Simulation summary

r2SCAN run on Sr3Ga2O6 (strontium gallium oxide) in Cmc21 finished: K0 = 48 GPa
r2SCAN run on Al4C2SeS in I-4 finished: K0 = 115 GPa
r2SCAN run on MgMnGe (magnesium manganese germanide) in P4/nmm finished: K0 = 68 GPa
r2SCAN+rVV10 run on alpha-GeTe in R3m finished: K0 = 37 GPa; vs measured: bulk modulus = 38.7 GPa (rhombohedral, ceramic, 300 K, derived from ultrasonic sound velocities)
r2SCAN run on Sc5O6 (scandium oxide) in C2/m finished: K0 = 176 GPa
r2SCAN run on ScAgSn2 in P4/mmm finished: K0 = 76 GPa
r2SCAN+U run on ZnNiSi2O6 in C2/c finished: K0 = 109 GPa
r2SCAN run on BiScTe3 (bismuth scandium telluride) in R3m finished: K0 = 23 GPa
r2SCAN run on ZrTa5C6 in C2/m finished: K0 = 321 GPa
r2SCAN run on Lu(SeO3)F in P-1 finished: K0 = 41 GPa
r2SCAN run on Al4GeO7 in Pmn21 finished: K0 = 59 GPa
r2SCAN run on MnNi5As in P4/mmm finished: K0 = 172 GPa
r2SCAN run on Gd6TeO12 in R-3 finished: K0 = 148 GPa
r2SCAN run on Fe-Co compound FeCo6 in R-3 finished: K0 = 209 GPa
r2SCAN+rVV10 run on Al2TeSe in P-6m2 finished: K0 = 28 GPa
r2SCAN run on BaLaGa3O7 (barium lanthanum gallium oxide) in Cmm2 finished: K0 = 105 GPa
r2SCAN run on Mn3B (manganese boride) in Cmcm finished: K0 = 112 GPa
r2SCAN+rVV10 run on K3LiP2O7 in C2221 finished: K0 = 47 GPa
r2SCAN run on Ba3OsN3 (barium osmium nitride) in P63/m finished: K0 = 55 GPa
r2SCAN run on HfNb2C2 (hafnium niobium carbide) in R-3m finished: K0 = 235 GPa
r2SCAN run on L12 Ti3Al finished: K0 = 109 GPa; vs measured: Ti3Al (P63/mmc): bulk modulus = 113 GPa
r2SCAN run on NiIr3O6 in P2/m finished: K0 = 235 GPa
r2SCAN run on AgNO3 in R3c finished: K0 = 32 GPa; vs measured: AgNO3 (Pbca): bulk modulus = 28.8 GPa
r2SCAN+rVV10 run on 2H-MoTe2 finished: K0 = 40 GPa; vs measured: bulk modulus = 39.4 GPa (by x-ray diffraction under pressure, on a powder)
r2SCAN run on ScHfGaGe3 (scandium hafnium gallium germanide) in Amm2 finished: K0 = 101 GPa
r2SCAN run on Mg-Al-Sn compound MgAlSn in I4/mmm finished: K0 = 54 GPa
r2SCAN run on RbLaS2 in R-3m finished: K0 = 40 GPa
r2SCAN+rVV10 run on Li-Hg-Tl compound Li2HgTl in P4/mmm finished: K0 = 37 GPa
r2SCAN run on Sr-Pd-Ga compound Sr2PdGa3 in P6/mmm finished: K0 = 49 GPa
r2SCAN run on Sc-Au-Ga compound Sc3Au4Ga7 in C2/m finished: K0 = 106 GPa
r2SCAN+rVV10 run on Ba5SbTe2I2 in C2/m finished: K0 = 29 GPa
r2SCAN+rVV10 run on tetragonal PbWO4 finished: K0 = 81 GPa; vs measured: bulk modulus = 64 GPa (scheelite type, high-pressure unit-cell compression)